## Sr4Pd3Au5Sn2Ge6 in Fmm2
r2SCAN results
calculated band gap: 0.00 eV

## Sr2CdSb2 in Cmc21
HSEsol results
calculated band gap: 1.07 eV

## Lu3NbO7 in Pnma
HSE12 results
calculated band gap: 4.91 eV
expt.: Lu3NbO7 (alloy, Fm-3m): band gap 3.8 eV (absorption edge in optical transmission)

## PtZrSnSe6 in P312
r2SCAN+rVV10 results
calculated band gap: 0.85 eV

## BaMgAgGa in R3m, uniaxial [0001] strain of +3.6%
WC results
calculated band gap: 0.00 eV

## BaCo2Si in P63/mmc
HISS results
calculated band gap: 0.00 eV

## Cs3RhF6 in C2/m, +2% uniaxial strain along [010]
HSE06 results
calculated band gap: 4.66 eV

## Ni2Al3 in I4/mmm, -2.4% uniaxial strain along [100]
PBEsol+DMFT results
calculated band gap: 0.00 eV

## LaBi in P4/mmm, at 6 GPa
HSE06 results
calculated band gap: 0.00 eV
expt.: LaBi (NaCl type, Fm-3m) at ambient pressure: band gap 0 eV (a metal, no gap)

## rhombohedral BiFeO3 in R3c, -1% biaxial strain in the (11-20) plane
HSE06 results
calculated band gap: 3.47 eV

## Mn6ZnSn in Pm, at a pressure of 8 GPa
HSE06 results
calculated band gap: 0.00 eV

## MgGa2GeO6 in R3, on the lattice of MgGa2SnO6
HSE06 results
calculated band gap: 4.10 eV

## Rh3CuAl4 in Pmmm
M06-SX results
calculated band gap: 0.00 eV

## LaY5Bi6 in C2/m
MGGAC results
calculated band gap: 0.00 eV

## Fe3Se4 in P63/m
HSE06 results
calculated band gap: 0.00 eV
expt.: Fe3Se4 (C2/m): band gap 0 eV (metallic, no gap)

## alpha-TiPt, ε_biax = +2% in the (100) plane
LAK results
calculated band gap: 0.00 eV

## RuCoAg2Al6 in P3m1
HSE12 results
calculated band gap: 0.00 eV

## S in Pnnm
GW (G0W0 from r2SCAN) results
calculated band gap: 3.65 eV
expt.: S (orthorhombic, Fddd): band gap 2.6 eV

## SnPt3S3Se5 in Pm, ε_biax = -1% in the (001) plane
HSE06+D3(BJ) results
calculated band gap: 0.97 eV

## Ga2B2N3Sb in R3m
PBEsol results
calculated band gap: 0.00 eV

## CrAl in Fd-3m
GW (G0W0 from HSE06) results
calculated band gap: 1.14 eV

## ordered Sn0.5Ge2.5C in Pmm2
HSE06 results
calculated band gap: 0.00 eV

## SrS3 (strontium trisulfide) in Aea2, ε_biax = -2.4% in the (001) plane
HSE06 results
calculated band gap: 2.25 eV

## Ru3Ga in Fm-3m, on the lattice of Co3Ga
vdW-DF-cx results
calculated band gap: 0.00 eV